- monoclinic As2Se3 (space group P21/c), Sb substitutional on Se (site 2 of 3), 1 of 24 replaced: r²SCAN+rVV10 calculated largest energy gap near the Fermi level 0.688 eV, calculated energy separation between the highest filled and lowest empty states 0.688 eV; vs expt.: undoped As2Se3 (P21/c): band gap 1.8 eV
- Al5PAs2Sb2 (space group R3m), neutral Al vacancy (site 4 of 5), 70-atom simulation cell: HSE06 calculated largest energy gap near the Fermi level 0.970 eV, calculated energy separation between the highest filled and lowest empty states 0.000 eV, maximum spin magnetic moment on a single atom 0.371 Bohr magnetons
- NiBa3N2O (space group P4/mmm), S substitutional on N, 1 of 8 replaced: HSE06 (remark: doubtful: the cells may be in different spin or electronic states, so their differences needn't come from the stated change) calculated largest energy gap near the Fermi level 1.042 eV, calculated energy separation between the highest filled and lowest empty states 1.042 eV, total spin moment per cell 5 Bohr magnetons
- shcherbinaite (V2O5): vdW-DF calculated largest energy gap near the Fermi level 1.854 eV, calculated energy separation between the highest filled and lowest empty states 1.854 eV; vs expt.: band gap 2.2 eV
- Cd2SSe (space group Pmm2), Te substituting for S (site 2 of 2), 1 in 6: DD-RSH-CAM calculated largest energy gap near the Fermi level 1.816 eV, calculated energy separation between the highest filled and lowest empty states 1.816 eV
- CrRbC2O6 (space group R-3): mTASK calculated largest energy gap near the Fermi level 2.800 eV, calculated energy separation between the highest filled and lowest empty states 2.800 eV
- cotunnite-type CaF2, neutral F vacancy (4-fold site), 24-atom simulation cell: HSE12s calculated largest energy gap near the Fermi level 7.196 eV, calculated energy separation between the highest filled and lowest empty states 1.553 eV, total spin moment per cell 1 Bohr magnetons, maximum spin magnetic moment on a single atom 0.049 Bohr magnetons; vs expt.: undoped CaF2 (Fm-3m): band gap 11.6 eV (band edge from absorption shoulder above the 11.2 eV exciton peak, VUV optical spectroscopy)
- Al3GaN4 (space group I-42m), As substitutional on N, 1 of 20 replaced: LDA calculated largest energy gap near the Fermi level 2.209 eV, calculated energy separation between the highest filled and lowest empty states 2.209 eV; vs expt.: Al0.75Ga0.25N (alloy, wurtzite, P63mc): band gap 5.25 eV (film, 300 K, deep-UV photoluminescence)
- SnSi2As4 (space group P-42m): HSE06 calculated largest energy gap near the Fermi level 0.308 eV, calculated energy separation between the highest filled and lowest empty states 0.308 eV
- high-pressure clinoenstatite (MgSiO3) (space group C2/c), In substitutional on Mg (site 1 of 2), 1 of 12 replaced: PBE0 calculated largest energy gap near the Fermi level 4.610 eV, calculated energy separation between the highest filled and lowest empty states 1.637 eV, total spin moment per cell 1 Bohr magnetons, maximum spin magnetic moment on a single atom 0.252 Bohr magnetons; vs expt.: undoped MgSiO3 (enstatite, Pbca): band gap 8.8 eV (300 K, normal-incidence specular reflectance)
- MgP4 (space group P-1), As substitutional on P (4-fold site), 1 of 24 replaced: r²SCAN calculated largest energy gap near the Fermi level 0.729 eV, calculated energy separation between the highest filled and lowest empty states 0.729 eV
- Ga2SrB2O7 (space group Cmcm): HSE06 calculated largest energy gap near the Fermi level 5.974 eV, calculated energy separation between the highest filled and lowest empty states 5.974 eV
- MgC2 (space group P42/mnm), Bi substitutional on Mg, 1 of 16 replaced: LDA calculated largest energy gap near the Fermi level 1.752 eV, calculated energy separation between the highest filled and lowest empty states 0.000 eV
- BeMgSi2As4 (space group I-4): GW (G0W0@r²SCAN) calculated largest energy gap near the Fermi level 1.693 eV, calculated energy separation between the highest filled and lowest empty states 1.693 eV
- rock-salt SrO (space group Fm-3m), Si substitutional on O, 1 of 16 replaced: HSE06 calculated largest energy gap near the Fermi level 1.238 eV, calculated energy separation between the highest filled and lowest empty states 0.000 eV, total spin moment per cell 2 Bohr magnetons, maximum spin magnetic moment on a single atom 0.509 Bohr magnetons; vs expt.: undoped SrO (Fm-3m): band gap 5.7 eV
- SnS2 (space group R-3m), Ir substitutional on Sn (site 1 of 2), 1 of 12 replaced: DD-r²SCANH calculated largest energy gap near the Fermi level 1.369 eV, calculated energy separation between the highest filled and lowest empty states 0.810 eV, total spin moment per cell 1 Bohr magnetons, maximum spin magnetic moment on a single atom 0.510 Bohr magnetons; vs expt.: undoped SnS2 (2H polytype, hexagonal layered, P-3m1): band gap 2.25 eV (single crystal, 300 K, FTIR optical absorption)